First-principles data

| Compound | Symmetry | System | Theory | Remark | Result | observed |
|---|---|---|---|---|---|---|
| orthorhombic Ti3Cu | Immm | - | EAM (force field) | - | mean atomic volume 16.3 A^3/atom | Ti3Cu (P4/mmm): volume 15.53 Å³/atom (diffraction) |
| hexagonal ScPd2Ga | P6_3/mmc | - | r2SCAN+D3(BJ)-ATM | - | mean atomic volume 16.8 A^3/atom | ScPd2Ga (Fm-3m): volume 15.97 Å³/atom (diffraction) |
| monoclinic In2BNP2 | Cm | -0.75% uniaxial strain parallel to [001] | DFT-HSE06 | - | calculated band-gap energy 0.51 eV | - |
| TiSSe | P3m1 | - | r2SCAN+D3(BJ) | - | calculated density 4.258 g cm⁻³; mean NN distance 2.487 Å; cell length a 3.407 Å; c-axis lattice parameter 24.66 Å; ⟨dNN⟩ (Ti site, 6-fold coordination) 2.501 Å | - |
| orthorhombic Hf2TiV3In2C2 | Fmmm | - | SevenNet-0 (machine-learned potential) | doubtful: the cell and its end members may not have kept one structure | enthalpy of mixing ΔH_mix from the P4/mmm end members HfTi2InC and HfV2InC -3.814 meV per atom | - |
| orthorhombic Mo2Pd5Ir | Amm2 | - | r2SCAN+SOC | - | mean atomic volume 14.8 A^3/atom | - |
| CaAl2O4 | P21/m | - | DFT-HSE06 | - | mean atomic volume 10.3 A^3/atom | CaAl2O4 (P21/c): volume 12.76 Å³/atom (diffraction) |
| cubic VRhSb | F-43m | under 2.5 GPa pressure | DFT (LDA) | - | electronic DOS in a window of about ±0.2 eV centered on the Fermi energy 0.883 states/eV per atom; mean Fermi velocity ⟨vF⟩ 1.768 10⁵ m/s; spin polarization ratio near the Fermi energy 97.46 %; maximum site-projected spin moment 1.017 Bohr magnetons | - |
| orthorhombic ordered CsBa0.5Sr0.5As0.5Sb0.5 | Pmm2 | - | DFT-PBEsol | - | maximum phonon frequency at Γ (simulation cell) 135.9 1/cm; enthalpy of mixing ΔH_mix from the P4mm end members Cs2Sr2AsSb and Cs2Ba2AsSb 8.294 meV per atom | - |
| rhombohedral BaHfSb2 | R-3m | fixed BaHfAs2 cell | DFT-r2SCAN | - | lowest zone-centre optic mode frequency (negative when imaginary) 112.3 1/cm | - |
| cubic Na3LuO3 | Pm-3m | - | DFT-PBEsol | without LO-TO splitting | highest Γ-point phonon frequency 406 1/cm | - |
| TaRh7 | Fm-3m | - | rev-vdW-DF2 | - | enthalpy of formation -0.28 eV atom⁻¹ | - |
| orthorhombic CsRbLi4BiSb | Pmm2 | - | DFT-HSE06 | - | enthalpy of formation -0.61 eV atom⁻¹ | - |
| tetragonal HfZrLiAg | P4mm | - | DFT-PBEsol | - | lowest zone-centre optic mode frequency (negative when imaginary) 82.06 1/cm | - |
| tetragonal Y2AsN | P4/mmm | - | DFT-PBEsol | - | cell length a 3.788 Å; c-axis lattice parameter 5.395 Å; calculated density 5.720 g cm⁻³; mean NN distance 2.679 Å | - |
| triclinic Sc3In3Sn2GeAl3 | P-1 | - | r2SCAN+SOC | - | electronic DOS in a window of about ±0.4 eV centered on the Fermi energy 0.402 states/eV per atom | - |
| RbK2TeH | P4/mmm | - | DFT-HSE06 | - | cell length a 5.425 Å; c-axis lattice parameter 5.530 Å; calculated density 2.982 g cm⁻³; mean NN distance 2.948 Å | - |
| tetragonal LaCuGa6 | P4/mmm | fixed LaAgGa6 cell | DFT-PBEsol | - | basal-plane ρe-ph at 300 K 16.92 uOhm cm; phonon-induced electrical resistivity in the c direction at 300 K 31.03 uOhm cm; electron-phonon mass enhancement parameter λ 0.364; electronic mean free path ℓ at 300 K 10.77 nm | - |
| orthorhombic Pt2Al | Cmc2_1 | - | DFT-PBEsol | - | Debye temperature (elastic) 237.5 K | - |
| Cd3Zn3S2Se4 | P3m1 | +1.6% uniaxial strain along [1-100], other dimensions held | Stillinger-Weber (force field) | - | strain-induced change in total energy 2.174 meV per atom; σ_uniaxial (tensile > 0) 1.819 GPa | - |
| orthorhombic ordered Sn0.125Si0.875 | Pmm2 | under 0.5 GPa pressure | PET-OMat-S (machine-learned potential) | - | κl,avg (300 K) 38.14 W/mK; average lattice thermal conductivity of the isotopically pure crystal at 300 K 40.96 W/mK | - |
| orthorhombic CdCu2SiS4 | Pmn2_1 | - | DFT-HSE06 | - | calculated density 4.217 g cm⁻³; mean NN distance 2.235 Å; cell length a 7.640 Å; unit-cell edge length b 6.508 Å; c-axis lattice parameter 6.270 Å; ⟨dNN⟩ (Cd site, 4-fold coordination) 2.551 Å | density 4.27 g/cm³ (orthorhombic, X-ray density), a = 7.6, b = 6.48, c = 6.25 Å (diffraction, on the paper's own axes) |
| monoclinic Ti4AlSn | C2/m | - | DFT-r2SCAN | - | electron-phonon mass enhancement parameter λ 0.235; electronic mean free path ℓ at 300 K 6.330 nm | - |
| trigonal YScAu2Ge2 | P3m1 | - | DFT-r2SCAN | - | mean atomic volume 19.8 A^3/atom | - |
| rhombohedral BaLaNO | R3m | - | AM05 | - | calculated minimum direct band gap 0.831 eV | - |
| rhombohedral ordered Ba0.8Sr0.2Te | R-3m | +2.4% uniaxial strain parallel to [0001] | SevenNet-0 (machine-learned potential) | - | lowest zone-centre optic mode frequency (negative when imaginary) 26.73 1/cm | - |
| CaAg2GeS4 | I222 | -0.75% uniaxial strain along [100] | DFT-PBEsol | - | strain-induced change in total energy 0.210 meV per atom; σ_uniaxial (tensile > 0) -0.432 GPa | - |
| monoclinic Zn3Al3SbAs2Se3 | Cm | - | DFT-PBEsol | doubtful | ε∞ (isotropic average) 8.935; direction-averaged n(0) 2.989 | - |
| trigonal SnPtS3Te | P3m1 | - | rVV10 | - | electronic DOS in a window of about ±0.2 eV centered on the Fermi energy 0.194 states/eV per atom; GH 19.99 GPa; E_VRH 52.11 GPa; C11 118.9 GPa; C12 47.21 GPa; C13 31.89 GPa | - |
| orthorhombic BeHgCdTe3 | Imm2 | - | r2SCAN50 | - | calculated minimum direct band gap 3.543 eV | - |
| tetragonal PbGe7 | I-42m | - | WC | - | electronic DOS in a window of about ±0.2 eV centered on the Fermi energy 0.042 states/eV per atom | - |
| tetragonal CdY2Ag | P4/mmm | fixed MgY2Ag cell | DFT-HSE06 | - | lowest zone-centre optic mode frequency (negative when imaginary) 70.95 1/cm | - |